| Compound | Symmetry | experiment | Functional | Result |
|---|---|---|---|---|
| monoclinic HfSe₂S | P2₁/m | - | r2SCAN+D4 | theoretical energy band gap 0.66 eV |
| monoclinic HfTi₂S₆ | C2/m | - | HSE06 hybrid DFT | theoretical energy band gap 1.02 eV |
| cubic LaAu₃ | Fm-3m | - | r2SCAN meta-GGA | net magnetic moment μ 0.00 μB/atom |
| LaPd2Si2 | I4/mmm | - | r2SCAN meta-GGA | net magnetic moment μ 0.00 μB/atom |
| triclinic SrTiCl₆ | P-1 | - | r2SCAN+rVV10 with independent particles and HSE06's gap, at 589 nm | optical birefringence at λ = 589 nm (provided ħω is below the direct bandgap) 0.067; n at 589 nm (for ħω < direct E_g) 2.00 |
| monoclinic BaIn₂Br₄ | P2₁/m | - | r2SCAN+rVV10 | mass density 4.90 g/cm³; cohesive energy E_c 3.39 eV/atom |
| cubic Sc₂RuIn | Fm-3m | Sc2RuIn (P4/mmm): volume = 19.23 Å³/atom (293 K, diffraction) | r2SCAN meta-GGA | V/N 19.0 Å^3/atom |
| orthorhombic LiBaBr₃ | Cmcm | - | r2SCAN meta-GGA | mass density 4.36 g/cm³; E_compound − E_competing phases 24 meV/atom; cohesive energy E_c 3.72 eV/atom |
| Sr2NI | R-3m | - | r2SCAN+rVV10 | mass density 4.94 g/cm³; E_compound − E_competing phases -82 meV/atom; cohesive energy E_c 3.88 eV/atom |
| tetragonal NiSi₂P₃ | I-4m2 | - | r2SCAN meta-GGA | mass density 3.33 g/cm³; E_compound − E_competing phases 88 meV/atom; cohesive energy E_c 4.26 eV/atom; electronic DOS g(E_F) 0.24 per eV per atom |
| Rb2PbF4 | I4/mmm | - | r2SCAN+rVV10 | V/N 22.7 Å^3/atom |
| tetragonal Ti₂Ag | I4/mmm | - | r2SCAN meta-GGA | V/N 17.1 Å^3/atom |